DFT results

Q: What does OFR2 give for a neutral missing rhodium atom in Pt7 Rh2 (P-31m) (27-atom cell, Rh-rich) (remark: doubtful: it includes the strain energy of another functional's geometry)?
A: The formation energy E_f is 1.05 eV.

Task: estimate the rVV10 result for ZrPt2S2Se4 (Cm) (remark: without LO-TO splitting).
Answer: top zone-centre optical mode 341 1/cm

Task: estimate the HSE result for Ti3GeO8 (P-4m2).
Answer: calculated largest energy gap near the Fermi level 3.593 eV and calculated E_gap (HOMO-LUMO) 3.593 eV

Q: What does HSE give for a neutral Te vacancy (site 1 of 4) in In4GaTe4Se (Imm2) (30-atom cell, from the pure elements) (remark: doubtful: it includes the strain energy of another functional's geometry)?
A: The formation energy E_f is 1.31 eV.

Q: What does HSE12 give for Cu1 Ge2 La2 Pd1 (P-6m2)?
A: The DOS near E_F (about ±0.4 eV) is 0.307 states/eV per atom.

Task: estimate the HSE result for As2 Au3 Cs1 Rb2 (R-3m).
Answer: formation energy from the elements -0.56 eV/atom

Q: What does LDA give for the (110) face of Ni1 Si1 (P4/mmm) (9.2 Å film)?
A: The calculated bandgap is 0.00 eV.
In the lab, bulk Ni1 Si1 (Pnma) shows a band gap of 0 eV (a metal, no gap).

Task: estimate the HISS result for the (100) face of Li2 S4 Si1 Zn1 (I-4) (8.3 Å film).
Answer: electron affinity (EA) 2.82 eV

Q: What does HLE16 give for S substituting for O in Ba2IrZnO6 (Fm-3m) (16.7% S) (remark: not the ground state)?
A: The total spin magnetic moment of the cell is 3 Bohr magnetons and the highest spin moment of any atom is 1.330 Bohr magnetons.

Q: What does r2SCAN+SOC give for Hf2 Sc1 Si2 (P4/mbm) (remark: doubtful: it includes the strain energy of another functional's geometry)?
A: The formation energy from the elements is -0.79 eV/atom.

Q: What does HSE give for Na2 O4 P1 Tl1 (I-42m)?
A: The average volume per atom is 14.8 Å³ per atom.

Q: What does PET-OMat-S (machine-learned potential) give for the (10-10) surface of CoAg2Cu3 (P-3m1) (9.2 Å film)?
A: The γ_surf is 1.02 J/m^2.

Task: estimate the r²SCAN result for the (100) surface of AgInSn3 (C2/m) (9.2 Å film) (remark: doubtful).
Answer: DOS near E_F (about ±0.2 eV) 0.389 states/eV per atom

Task: estimate the MACE-MPA-0 (machine-learned potential) result for Al1 Co1 Hf3 In1 Zr3 (P-6).
Answer: G_VRH 44.90 GPa, E_Hill 118.3 GPa, maximum phonon frequency at Γ (simulation cell) 241.2 1/cm, VRH Poisson's ratio 0.317, polycrystalline longitudinal sound velocity 4.285 km s⁻¹ and v_t (polycrystal) 2.216 km s⁻¹

Task: estimate the HSE12 result for a substitutional selenium impurity at the indium site in monoclinic InNbO₄ (1 in 4) (remark: doubtful).
Answer: calculated largest energy gap near the Fermi level 2.335 eV

Task: estimate the rVV10 result for a two-dimensional (2D) nanosheet of I7 Ta3 Te1 (P6₃mc) (1 layer) (remark: doubtful).
Answer: electron affinity (EA) 4.62 eV

Task: estimate the r2SCAN+rVV10 result for N1 Ni2 W3 (P4₁32).
Answer: formation energy from the elements -0.22 eV/atom

Q: What does DD-PBE0 give for ordered CdSe₀.₁₂₅Te₀.₈₇₅ (P3m1)?
A: The calculated largest energy gap near the Fermi level is 1.253 eV and the calculated E_gap (HOMO-LUMO) is 1.253 eV.

Task: estimate the optB88-vdW result for ordered Zr₀.₅Ti₀.₅CuSi₂ (P4mm).
Answer: DOS near E_F (about ±0.4 eV) 0.414 states/eV per atom

Task: estimate the DD-RSH-CAM result for Mn substituting for Mg (5-fold site) in Mg3BN3 (P4/mmm) (1 in 24).
Answer: calculated largest energy gap near the Fermi level 1.777 eV, calculated E_gap (HOMO-LUMO) 1.777 eV, total spin magnetic moment of the cell 5 Bohr magnetons and highest spin moment of any atom 4.546 Bohr magnetons

Q: What does HSE give for a substitutional lithium impurity at the mercury site in Cd2 Hg1 Mg3 Te6 (P3m1) (1 in 4)?
A: The calculated largest energy gap near the Fermi level is 1.639 eV and the calculated E_gap (HOMO-LUMO) is 0.000 eV.

Task: estimate the GGA-PBEsol result for Ba1 F4 Ni1 (Cmc2₁).
Answer: total magnetic moment per atom 0.33 Bohr magnetons per atom

Q: What does r²SCAN give for ordered LaP₀.₈Sb₀.₂ (C2/m)?
A: The cell length a is 14.47 Å, the b is 4.353 Å and the lattice parameter c is 10.71 Å.

Q: What does GGA-PBEsol give for the (11-20) face of Ni3 Pt1 (R-3m) (3.9 Å film)?
A: The WF is 4.91 eV.

Q: What does GGA-PBEsol give for Ag substituting for Pd (11-fold site) in BaPd4B (Pnma) (1 in 16)?
A: The DOS near E_F (about ±0.4 eV) is 0.304 states/eV per atom.

Q: What does SevenNet-0 (machine-learned potential) give for Bi1 O3 Sb1 (P2₁)?
A: The θ_D^el is 182.5 K.

Task: estimate the GGA-PBEsol result for Co5 Mn4 Ni1 (P4/mmm).
Answer: DOS near E_F (about ±0.4 eV) 1.214 states/eV per atom, spin polarization ratio near the Fermi energy 17.21 %, G_VRH 88.83 GPa, E_Hill 229.6 GPa, single-crystal elastic constant C11 255.2 GPa and single-crystal elastic constant C12 163.7 GPa

Task: estimate the r²SCAN result for Br substituting for Ge (site 2 of 2) in 4H-Ge (P63/mmc) (1 in 32) (remark: doubtful: the cell, or its vacuum, may be too small for this result).
Answer: cell length a 4.054 Å, lattice parameter c 13.29 Å, average bond length at the dopant site (4 nearest neighbors) 3.067 Å and relative change in volume per atom 3.736 %

Task: estimate the GGA-PBEsol result for a neutral missing gold atom in Al3 Au1 Ni4 (P4/mmm) (32-atom cell, from the pure elements).
Answer: formation energy E_f 1.97 eV

Task: estimate the MACE-MPA-0+D3(BJ) (machine-learned potential) result for the (101) surface of Ba3Lu2O6 (I4/mmm) (4.2 Å film).
Answer: γ_surf 0.92 J/m^2

Q: What does r²SCAN give for As1 Pd4 (P-42₁c)?
A: The average volume per atom is 15.5 Å³ per atom.

Q: What does r²SCAN give for a substitutional zirconium impurity at the hafnium site in Hf1 N6 Nb1 Ti4 (P4mm) (1 in 4)?
A: The cell length a is 3.066 Å, the lattice parameter c is 12.96 Å, the average bond length at the dopant site (6 nearest neighbors) is 2.207 Å and the relative change in volume per atom is 0.134 %.